crystal  space group  system  method  remark  result  measured
AuIn2  R3m  -  DFT-PBEsol  -  DOS near E_F (about ±0.2 eV) 0.436 states/eV per atom; Fermi velocity averaged over the Fermi surface 10.76 10⁵ m/s  -
Hf₅Si₃  P6₃/mcm, No. 193  -  MACE-MPA-0 (machine-learned potential)  -  V/N 18.3 Å^3/atom  -
strontium titanium trioxide (SrTiO₃)  P4mm, No. 99  -  AM05  -  V/N 11.9 Å^3/atom  SrTiO3 (Pm-3m): volume = 11.91 Å³/atom (diffraction)
grattarolaite (Fe₃PO₇)  R3m, No. 160  -  PBE+U  -  net magnetic moment μ 0.00 μB/atom  -
BiV₆N₂  P312, No. 149  -  PET-OMAD-S (machine-learned potential)  without LO-TO splitting  highest phonon wavenumber at q = 0 (without LO–TO splitting) 643 cm⁻¹  -
ordered MgS₀.₈₇₅Se₀.₁₂₅  P3m1, No. 156  under uniaxial strain of +1% in the [11̄00] direction  DFT-PBE  -  calculated electronic band gap 2.57 eV  -
CrGaO3  R32  +2.25% biaxial strain in the (0001) plane  DFT-PBE  doubtful  directionally averaged hole effective mass (harmonic mean) 3.525 mₑ  -
niobium disilicide (NbSi₂)  Fm3̄m, No. 225  -  DFT-PBEsol  -  mass per unit volume 4.620 g/cm³; ⟨d_NN⟩ 2.591 Å; cell length a 5.985 Å; minimum distance from Nb to any other atom 2.591 Å  NbSi2 (P6222): density = 5.69 g/cm³
wurtzite SiGe  P63mc  -  GFN1-xTB (tight binding)  -  V/N 23.2 Å^3/atom  -
B1 titanium(IV) carbide  -  -  CHGNet 0.3.0 (machine-learned potential)  -  bulk modulus 275 GPa  bulk modulus = 242 GPa (NaCl structure, from elastic constants)
AgMn2InTe4  I-42m  -  DFT-PBE  -  V/N 32.4 Å^3/atom  -
Ti₂ZrHf₂N₅  R3m, No. 160  biaxially strained by +0.75% in the (0001) plane  DFT (LDA)  -  DOS near E_F (about ±0.2 eV) 0.340 states/eV per atom; elastic strain energy 1.837 meV/atom; mean in-plane stress σ_∥ (positive = tensile) 3.827 GPa  -